| crystal | symmetry | case | theory | result | lab value |
|---|---|---|---|---|---|
| Ti2Ag | I4/mmm | - | LDA | minimum optical phonon frequency ω_min at the Γ point (imaginary modes negative) 132.0 cm-1 | - |
| Ta4Mo3 | P6/mmm | - | r²SCAN | average volume per atom 17.4 Å3/atom | - |
| YGa6AlN8 | P-42m | - | PBEsol | elastic-constant Debye temperature TD 534.3 K | - |
| Al2HfN2 | R-3m | at the lattice parameters of Sc2HfN2 | M06-SX | computed band gap 0.00 eV | - |
| PdCu4 | I4/m | - | EAM (force field) | average volume per atom 12.5 Å3/atom | PdCu4 (P42/m): volume 12.44 Å³/atom (diffraction) |
| Fr2AgBiCl6 | Fm-3m | - | r2SCAN+D3(BJ)-ATM | formation enthalpy -1.62 eV/atom | - |
| Sr3CaSn2O8 | Pm | - | rigid-ion Morse (force field) | vt (polycrystal) 3.085 km s⁻¹; elastic-constant Debye temperature TD 419.4 K | - |
| NaGaSe2S | Cm | - | SG4 | formation enthalpy -0.46 eV/atom | - |